Calculated properties

When WC-type RuB is calculated with r²SCAN, the phonon-limited resistivity at 300 K along the most conductive direction (r2SCAN) is 4.98 micro-ohm cm, the r2SCAN electrical resistivity anisotropy ratio (max/min) is 3.69, the r2SCAN electron-phonon resistivity at 77 K in the Ziman approximation is 0.42 micro-ohm cm, the temperature coefficient of resistivity (TCR) due to electron-phonon scattering at 300 K is 0.44 % per K, the electron transport lifetime τtr at 300 K (Drude model, r2SCAN) is 20.8 fs and the plasma energy ħω_p (r2SCAN) is 5.98 eV. When Sr2NiIrO6 in C2/m, No. 12 is calculated with r2SCAN+U, the conduction-band effective mass is 2.42 m₀. When ordered AgTe1.5Se0.5 in P-3m1, No. 164 is calculated with r2SCAN+rVV10, the width of the hyperbolic energy window is 0.00 eV, the CIELAB chroma C*ab is 2, the color coordinate L* is 91, the redness (a*) is 0.00, the CIELAB yellow-blue coordinate b* is -2 and the smallest principal value of ħω_p is 2.76 eV. When LaScO3 (Pnma) is measured, the volume is 13.31 Å³/atom (diffraction). We ran r²SCAN on LaScO3 in Imma, No. 74 and found that its mean atomic volume is 13.3 Å³ per atom. We ran r2SCAN+rVV10 on ordered Sn0.5Ge0.5Te in R3m, No. 160 and found that its DOS effective mass of electrons mde is 0.79 m₀, its effective electron mass mn* in the direction of lowest mass is 0.13 m₀, its electron effective mass in the heaviest direction is 0.30 m₀, its vertical energy gap from the conduction band edge to the next band up is 0.21 eV, its density of states effective mass of holes mdh is 0.54 m₀ and its lowest hole effective mass in any crystal direction is 0.14 m₀. We ran r²SCAN on Ti2Be2Ge in Cmmm, No. 65 and found that its magnetic moment is 0.00 Bohr magnetons per atom. When Th3Si3Br2 in C2/m, No. 12 is calculated with r2SCAN+rVV10, the mean atomic volume is 25.1 Å³ per atom. We ran r²SCAN on RbSbCl6 in C2/c, No. 15 and found that its mean atomic volume is 29.1 Å³ per atom.